First-principles data

lead mercury sulfide (Pb3HgS4) [P4/mmm, #123] by DFT-HSE06 -> formation energy -0.41 eV/atom
SiSe2 [P42/mnm] by MACE-MPA-0 (machine-learned potential) -> volume 23.5 Å³/atom [observed: SiSe2 (Ibam): volume 28.25 Å³/atom (diffraction)]
BaCd2 intermetallic [Fd-3m, #227], on the lattice of BaIn2 by MS-PBEl -> density of states within about 0.2 eV of the Fermi level 0.942 states/eV per atom
Br2Cl4InLiNa2 [P1, #1] by DFT-PBEsol -> static dielectric constant 6.7
Sn5Si2C [P3m1] by DFT-HSE06 -> density of states within about 0.2 eV of the Fermi level 0.139 states/eV per atom, shear modulus (Hill average) 32.71 GPa, Young's modulus (Hill average) 83.23 GPa, elastic constant C11 99.08 GPa, elastic constant C12 43.13 GPa, elastic constant C13 30.51 GPa
indium gallium arsenide (InGaAs2) [Cm, #8] by DFT-PBEsol -> lowest optical phonon at the zone centre (negative if imaginary) 38.74 cm⁻¹
Sr2P2O7 (strontium pyrophosphate) [C2/m, #12] by BEEF-vdW -> computed smallest direct gap 5.246 eV
ZrPtGa intermetallic [P63/mmc, #194] by SOGGA -> density of states within about 0.2 eV of the Fermi level 0.536 states/eV per atom
Bi2GeO5 [Cmc21, #36], +1.5% biaxial strain in the (100) plane, other dimensions held by PET-OMAD-S (machine-learned potential) -> energy relative to the unstrained cell 2.825 meV/atom, mean in-plane stress, positive in tension 1.967 GPa
NiPtF6 [R-3] by r2SCANh -> largest spin moment on one atom 1.781 μB
AtCl2Li3 [Imm2, #44] by DFT-PBEsol -> computed smallest direct gap 3.230 eV
Ba5SeS3Te [Cm] by DFT-r2SCAN -> lowest optical phonon at the zone centre (negative if imaginary) 54.69 cm⁻¹, mean electronic relative permittivity 4.678, long-wavelength refractive index (mean over directions) 2.163
cubic double perovskite strontium aluminum niobate by DD-RSH-CAM -> onset of strong absorption (10 per μm) 6.407 eV, reflectance at 589 nm 10.63 %, refractive index at 589 nm 1.968, extinction coefficient at 589 nm 0.000, refractive index at 193 nm 2.778, extinction coefficient at 193 nm 0.157
scandium indium sulfide (Sc3InS) [Pm-3m, #221] by DFT-PBEsol -> formation energy -0.99 eV/atom
MgTaPt2 intermetallic [P4/mmm, #123] by DFT-PBEsol -> Drude plasma energy (along c) 6.095 eV, resistivity times mean free path, ρλ (mean over directions) 11.69 10⁻¹⁶ Ω m², resistivity times mean free path, ρλ (in the basal plane) 12.07 10⁻¹⁶ Ω m², resistivity times mean free path, ρλ (along c) 11.00 10⁻¹⁶ Ω m², Poisson's ratio (Hill average) 0.272, longitudinal speed of sound in a polycrystal 4.386 km/s
GeNTi2 [P63/mmc, #194] by HSE03+SOC -> density of states within about 0.2 eV of the Fermi level 0.410 states/eV per atom
gold rhodium oxide (AuRhO2) [R-3m, #166] by DFT-r2SCAN -> elastic constant C33 394.7 GPa, elastic constant C44 30.09 GPa, Poisson's ratio (Hill average) 0.377, longitudinal speed of sound in a polycrystal 4.870 km/s, transverse speed of sound in a polycrystal 2.167 km/s, elastic Debye temperature 311.7 K
Mg2Se4Si [I-42m, #121] by DFT-r2SCAN (remark: doubtful) -> electron effective mass 0.90 m_e
Al3As2In2Sb3 [R3m, #160] by SG4 -> volume 28.6 Å³/atom
SeSr4Te3 [Cmmm, #65] by r2SCAN+SOC (remark: doubtful: it includes the strain energy of another functional's geometry) -> formation energy -2.10 eV/atom
NbMoAl10 [P312] by DFT-PBEsol -> volume 15.6 Å³/atom
As2IrLiO6 [R3, #146] by DFT-PBEsol -> shear modulus (Hill average) 35.00 GPa, Young's modulus (Hill average) 79.98 GPa, elastic constant C11 192.2 GPa, elastic constant C12 56.03 GPa, elastic constant C13 1.16 GPa, elastic constant C33 19.08 GPa
TiWAl intermetallic [I4mm, #107] by DFT-PBEsol -> volume 15.6 Å³/atom
BInN2 [P-4m2, #115] by DFT-HSE06 -> computed band gap 1.98 eV